Within HSE, the point defect V_Zn⁰ (site 2 of 3) in Ag-Zn-Sn compound Ag6Zn6Sn (C2/m) (26-atom cell, μ_i = μ_i(pure element)) (remark: doubtful: it includes the strain energy of another functional's geometry) is found to have an E_f of 0.59 eV.
The (010) surface of Ba-Ag-Ga compound BaAg5Ga2 (Immm) (thickness t = 3.8 Å) was studied in r²SCAN (remark: doubtful), where its vacuum work function equals 3.70 eV.
BaSF (C2/m) was studied in HSE, where its unit-cell edge length a equals 6.113 Å, its lattice constant b equals 6.213 Å, its length of lattice vector c equals 7.449 Å, its density ρ equals 4.546 g/cc, its mean nearest-neighbour (NN) spacing equals 2.465 Å and its β angle of the conventional unit cell equals 103.3 deg. Experimentally, BaSF (C2/m) has a = 6.101 Å (single crystal, 293 K, single-crystal X-ray diffraction, on the paper's own axes).
The point defect Ta_Ti in scandium titanium silicide ScTiSi (P4/nmm) (1/8 substitution) was studied in GGA-PBEsol, where its energy of substitution equals 0.19 eV.
The point defect Rh_Cu⁰ (next to 12 Cu) in Rh-Cu compound RhCu7 (Fm-3m) (calculated in a cell of 32 atoms) was studied in HSE, where its density of states within about 0.4 eV of the Fermi energy equals 0.360 states/eV per atom.
TiMoN (I41md) was studied in r²SCAN, where its atomic volume equals 12.0 Å³/atom.
The point defect Mn_Zn (site 3 of 4) in magnesium zinc oxide MgZn2O3 (Amm2) (1/8 substitution) was studied in rVV10, where its energy of substitution equals 0.29 eV.
Mo substituting for Nb (3-fold site) in NbN (P-62m) (1 in 18) was studied in HSE, where its energy of substitution equals 1.88 eV.
SbAsTe3 (C2/m) was studied in rVV10 (remark: without LO-TO splitting), where its ω_max(Γ) equals 172 1/cm.
FeCo4Ni4 (I4/mmm) was studied in EAM (force field), where its Voigt–Reuss–Hill shear modulus equals 68.14 GPa, its modulus of elasticity (Hill average) equals 180.6 GPa, its elastic tensor component C11 equals 296.6 GPa, its elastic tensor component C12 equals 70.03 GPa, its elastic tensor component C13 equals 149.2 GPa and its elastic tensor component C33 equals 216.4 GPa.
Within SevenNet-0 (machine-learned potential), the (0001) surface of lanthanum palladium boride La2Pd6B (R-3m) (thickness t = 10.3 Å) (remark: doubtful) is found to have an E_surf of 0.73 J/m2.
Co(0001) (P6/mmm) (thickness t = 4.0 Å) was studied in optPBE-vdW, where its E_surf equals 2.69 J/m2. Measurements on Co (Fm-3m) find a mean surface energy of 2.282 J/m² (high temperature, near melting point).
the niobium cobalt ruthenium silicide Nb3CoRu2Si3 (Amm2) was studied in r²SCAN, where its ΔE_f equals -0.66 eV atom⁻¹.
Within HSE, the point defect V_Ga⁰ in Fe-Ni-Ga compound Fe4NiGa2 (R-3m) (28-atom cell, μ_i = μ_i(pure element)) (remark: doubtful: it includes the strain energy of another functional's geometry) is found to have an E_f of 1.74 eV.
The point defect N_i⁰ in Y-Rh compound Y3Rh2 (R-3) (30-atom cell, μ_i = μ_i(pure element)) was studied in HSE (remark: doubtful: it includes the strain energy of another functional's geometry), where its E_f equals -2.83 eV.
Within GGA-PBEsol, a film with its surfaces parallel to the (101) planes of Sc-Zr-Ga compound Sc2ZrGa2 (roughly 12 angstroms thick, using the ordered phase's crystallographic axes) is found to have a density of states within about 0.2 eV of the Fermi energy of 1.077 states/eV per atom.
Within GGA-PBEsol, TiCoGe (P31m) is found to have a unit-cell edge length a of 6.085 Å and a length of lattice vector c of 3.722 Å.
the barium platinum antimonide BaPt2Sb2 (C2/m) was studied in HSE03, where its density of states within about 0.4 eV of the Fermi energy equals 0.447 states/eV per atom.
Within r²SCAN, Sc6SiS5 (C2/m) is found to have a ΔE_f of -1.95 eV atom⁻¹.
Within HSE, the (100) surface of magnesium lead selenide MgPb4Se5 (C2/m) (thickness t = 12.2 Å) is found to have a theoretical electronic band gap of 1.51 eV.
Within GGA-PBEsol, the point defect Vac_Ru⁰ in V-Ru-Ir compound V2Ru3Ir3 (P-6m2) (24-atom cell, μ_i = μ_i(pure element)) is found to have an E_f of 2.49 eV.
A two-dimensional crystal of VOF3 (Cmc21) (2-layer stack) was studied in HSE06+D3, where its E_vac − E_CBM equals 6.04 eV.
Ca2NiTe4O10Cl2 (P-1) was studied in r²SCAN, where its largest atomic spin magnetic moment equals 1.618 μ_B.
PdRh3Ni4As2P2 (I4mm) was studied in r²SCAN, where its atomic volume equals 12.7 Å³/atom.
Within GGA-PBEsol, the (110) surface of Pd-Cu-Al compound PdCuAl2 (Fm-3m) (thickness t = 8.5 Å) is found to have an E_surf of 1.31 J/m2.
Within AM05, Br substituting for O in reidite (ZrSiO4) (I41/a) (1 in 16) (remark: doubtful: it includes the strain energy of another functional's geometry) is found to have an energy of substitution of 7.54 eV.
Within r²SCAN, the (10-11) surface of Ca-Mg compound CaMg3 (P63/mmc) (thickness t = 7.9 Å) is found to have a density of states within about 0.2 eV of the Fermi energy of 0.721 states/eV per atom.
Within MS1, the (110) surface of magnesium tin nitride MgSnN2 (I-42d) (thickness t = 3.4 Å) is found to have an E_vac − E_CBM of 3.95 eV.
Within mBEEF, the point defect Pt_Pd (12-fold site) in Hf-Pd-Al compound HfPd5Al (P4/mmm) (1/20 substitution) (remark: doubtful: it includes the strain energy of another functional's geometry) is found to have an energy of substitution of -0.29 eV.
K2Na3LiNi2O4 (C222) was studied in LDA+U (remark: doubtful: it includes the strain energy of another functional's geometry), where its KNa2NiO2–KLi2NiO2 mixing energy (I4/mmm endmembers as reference) equals -123.1 meV atom⁻¹.
ordered Rb0.2Na0.8I(100) (C2/m) (thickness t = 13.4 Å) was studied in N12, where its IP equals 5.59 eV.
Within N12-SX, the point defect Ga_Mg in wolframite-type MgMoO4 (1/4 substitution) is found to have a theoretical maximum gap around the Fermi energy of 2.935 eV, a theoretical ε(lowest unoccupied) − ε(highest occupied) of 0.708 eV, a total magnetic moment per cell of 0.996 μ_B and a largest atomic spin magnetic moment of 0.692 μ_B. In experiments on undoped MgMoO4 (C2/m), the band gap is 4.97 eV (single crystal, optical absorption edge).